First-principles data

- Hf2O8SiSn (space group Cmm2): BEEF-vdW average volume per atom 11.5 A^3/atom
- zincblende cadmium selenide (space group F-43m): r2SCAN meta-GGA average volume per atom 28.9 A^3/atom; vs experimental value: CdSe (P63mc): volume = 28.05 Å³/atom (diffraction)
- GaSeBr (space group P21/m): r2SCAN+D3(BJ) average volume per atom 28.3 A^3/atom
- PdPtTi6 (space group Pm-3): DFT (PBEsol) average volume per atom 15.5 A^3/atom
- AgCl4Cu3 (space group I-42m): GFN1-xTB (tight binding) average volume per atom 22.2 A^3/atom
- MgTe3Zn2 (space group Cmc2_1): r2SCAN meta-GGA average volume per atom 30.3 A^3/atom
- Cd3LiO4Tl (space group Cm): r2SCAN meta-GGA average volume per atom 15.2 A^3/atom
- SrRu2Si2 (space group I4/mmm): HSE06 hybrid DFT average volume per atom 18.2 A^3/atom
- LaCd3Al2 (space group P6/mmm): DFT-LDA average volume per atom 21.2 A^3/atom
- Ga2In2Se3Te (space group Cm): r2SCAN+D3(BJ) average volume per atom 28.5 A^3/atom
- PdSi5W4 (space group P4/mmm): HSE06 hybrid DFT average volume per atom 14.0 A^3/atom
- β-cristobalite silica (space group I-42d), (110) biaxial strain, ε = +1.5%: r2SCAN meta-GGA average volume per atom 15.3 A^3/atom; vs experimental value: unstrained SiO2 (P3221): volume = 12.58 Å³/atom (298 K, diffraction)
- L12 Pt3V: MACE-MPA-0 (machine-learned potential) average volume per atom 15.1 A^3/atom; vs experimental value: volume = 14.59 Å³/atom (diffraction)
- AgCl3Zn (space group Cmc2_1): r2SCAN+D3(BJ) average volume per atom 23.7 A^3/atom
- Hg3La2Sr (space group P4/mmm): PBEsol+D3(BJ) average volume per atom 27.5 A^3/atom
- As2Ni2Sr (space group P-3m1): AM05 average volume per atom 18.8 A^3/atom
- Fe2Pd (space group Cmmm): MACE-MPA-0 (machine-learned potential) average volume per atom 13.3 A^3/atom
- AgPd (space group I41/amd): EAM (force field) average volume per atom 15.7 A^3/atom
- Cu2O4SiZn (space group C2/m): PBE0 average volume per atom 10.4 A^3/atom
- fluorite-type platinum dialuminide (space group Fm-3m), -2.4% [001] uniaxial strain: PET-OMAD-S (machine-learned potential) average volume per atom 17.0 A^3/atom; vs experimental value: unstrained PtAl2 (Fm-3m): volume = 17.20 Å³/atom (diffraction)
- Ga3P2Sb (space group Imm2): DFT (PBEsol) average volume per atom 22.6 A^3/atom
- MgYNO (space group P4/mmm): DFT-LDA average volume per atom 12.3 A^3/atom
- chalcopyrite AgGaSe2 (space group I-42d), at 1.5 GPa: MACE-MPA-0 (machine-learned potential) average volume per atom 25.1 A^3/atom; vs experimental value: AgGaSe2 (I-42d) at ambient pressure: volume = 24.26 Å³/atom (diffraction)
- Al3AsInSb3 (space group R3m): PET-OMAD-S (machine-learned potential) average volume per atom 28.7 A^3/atom
- ordered Sn0.5Ge0.25Si0.25 (space group R3m), (0001) biaxial strain, ε = +1.5%: r2SCAN meta-GGA average volume per atom 28.6 A^3/atom
- NbV3Au4Al4 (space group C2/m): MACE-MPA-0 (machine-learned potential) (remark: not the ground state) average volume per atom 15.7 A^3/atom
- GaLa4Zn3 (space group R-3m): HSEsol+SOC average volume per atom 25.9 A^3/atom
- NbMoN (space group P4/nmm), +2% biaxial strain in the (001) plane: r2SCAN+rVV10 average volume per atom 12.7 A^3/atom
- cadmium orthosilicate (space group I4/mmm): vdW-DF3-opt2 average volume per atom 10.6 A^3/atom
- ordered Cd0.75Hg0.25Se (space group R3m): r2SCAN0 average volume per atom 28.6 A^3/atom
- CdMgSe2TeZn (space group Cm): WC average volume per atom 28.2 A^3/atom
- ordered Cs0.75Rb0.25Br2 (space group Cm): r2SCAN meta-GGA average volume per atom 45.6 A^3/atom